tetragonal LaIr2Al2 in I4/mmm, no. 139 by DFT (r2SCAN) → average volume per atom 19.1 Å³/atom
V8Se3S in I4mm by HSE06+D3(BJ) → average volume per atom 13.8 Å³/atom
tetragonal NaBaSF in P4/nmm, no. 129 by r2SCAN+D3(BJ) → average volume per atom 22.2 Å³/atom
AuGeSb in P3m1 by hybrid DFT (HSE06) → average volume per atom 21.8 Å³/atom
rock salt ZrC in Fm-3m, no. 225, +1.5% biaxial strain in the (110) plane by DFT-PBEsol → average volume per atom 13.0 Å³/atom; vs measured: unstrained ZrC (Fm-3m): volume 12.98 Å³/atom (298 K, diffraction)
hexagonal FeCo5 in P-62m, no. 189 by hybrid DFT (HSE06) (remark: doubtful: the cell isn't fully relaxed) → average volume per atom 11.9 Å³/atom
Ba2Ag2In in Immm by hybrid DFT (HSE06) → average volume per atom 32.4 Å³/atom
cubic YScPd2 in Fm-3m, no. 225 by DFT (r2SCAN) → average volume per atom 19.7 Å³/atom